| Crystal | Space group | Theory | Formation energy [eV per atom] | experiment |
|---|---|---|---|---|
| AlGeTi3 | Pm-3m, #221 | PBEsol | 0.2 | - |
| Cd2BeSeTe2 | I-4m2 | PBE | -0.4 | - |
| Al6WZr | P4/mmm, #123 | SevenNet-l3i5 (machine-learned potential) | -0.3 | - |
| ordered Ga0.5In0.5N | R-3m, #166 | PET-OMat-S (machine-learned potential) | 0.2 | - |
| AlTa2Ti | P4/mmm, #123 | PBE | -0.1 | - |
| CuY | Pm-3m, #221 | AM05 | -0.2 | formation enthalpy = -0.2 eV/atom |
| Fe2InV | Fm-3m, #225 | LDA | 0.0 | - |
| AlCuTi2 | P4/mmm, #123 | PBE | -0.3 | - |
| ordered Na0.5Li1.5S | Pn-3m, #224 | LDA | -1.4 | - |
| AgInTe2 | I-42d | PBE | -0.3 | formation enthalpy = -123 kJ/mol |
| AgAlPtRu | F-43m, #216 | PBEsol | -0.1 | - |
| Heusler LiPd2Ge | Fm-3m | PET-MAD-S 1.6 (machine-learned potential) | -0.6 | - |